First-principles data

Cu2 O4 Pb1 Ti1 (I-4m2, no. 119), at 10 GPa; DFT (PBEsol) (remark: doubtful); density of states within about 0.2 eV of the Fermi level: 0.258 states/eV per atom
ordered Si0.5Sn0.5 (Iba2, no. 45); rSCAN; density of states within about 0.2 eV of the Fermi level: 0.160 states/eV per atom
Cr3Si-type Mo3Os, -1.2% biaxial strain in the (001) plane; PET-OMat-S (machine-learned potential) (remark: without LO-TO splitting); highest zone-center phonon: 287 cm⁻¹
Pd7 Se2 (P21/c, no. 14), -2.4% biaxial strain in the (010) plane; DFT (PBEsol); lattice constant a: 5.397 Å; lattice constant b: 5.525 Å; lattice constant c: 9.131 Å; density: 11.04 g/cm³; mean distance to the nearest neighbour: 2.463 Å; shortest distance from Se to its first shell of neighbours: 2.437 Å; vs experiment: Pd7 Se2 (P21/c): a = 5.495, b = 5.37, c = 9.441 Å (diffraction, on the paper's own axes)